Formula & Space group & System & Method & Average volume per atom [Å3/atom] & experiment \\
\hline
ordered Ga$_{0.875}$Al$_{0.125}$As$_{0.25}$Sb$_{0.75}$ & Pm & +0.8% biaxial strain in the (001) plane & LDA & 26.6 & - \\
MnFe$_3$PtNi$_3$ & Imm2 & -1% biaxial strain in the (001) plane & PET-OMat-S (machine-learned potential) & 11.9 & - \\
ordered ScP$_{0.25}$As$_{0.25}$Sb$_{0.5}$ & P2/m & - & PET-OMAD-S (machine-learned potential) & 21.5 & - \\
V$_5$Rh$_6$Ni & Immm & -3% uniaxial strain along [100] & PBEsol & 12.9 & - \\
Ca3Ga3Si2SbO14 & P321 & +1.5% biaxial strain in the (0001) plane & HSE06 & 12.7 & - \\
ScLuAl$_2$O$_6$ & P$\bar{3}$m1 & - & SevenNet-l3i5+D3(BJ) (machine-learned potential) & 10.8 & - \\
Sc3Rh2Pt & P4/mmm & -3% biaxial strain in the (001) plane & r²SCAN+SOC & 16.6 & - \\
AgRu$_2$Al$_3$In & Amm2 & - & PBEsol & 15.3 & - \\
laitakarite (Bi$_4$Se$_3$) & R$\bar{3}$m & +2.4% uniaxial strain along [0001] & rVV10 & 32.2 & unstrained Bi4Se3 (R-3m): volume = 30.08 Å³/atom (diffraction) \\
Ti$_3$Te$_4$ & C2/m & at 4.5 GPa & r2SCAN & 22.8 & - \\
La2AlSi & Amm2 & - & r2SCAN & 27.5 & - \\
Pb$_2$Hg$_3$S$_4$Se & Imm2 & - & MACE-MPA-0 (machine-learned potential) & 31.4 & - \\
Ag$_3$Sn & P6$_3$/mmc & - & PBEsol & 18.2 & Ag3Sn (Pmmn): volume = 18.49 Å³/atom (diffraction) \\
VWO5 & C2/c & - & SevenNet-0 (machine-learned potential) & 15.5 & - \\
Au$_3$Li$_4$ & Immm & - & PBEsol & 14.6 & - \\
Fe$_6$AlGaB & P$\bar{6}$ & spins ferromagnetic & MS-PBEl & 11.5 & - \\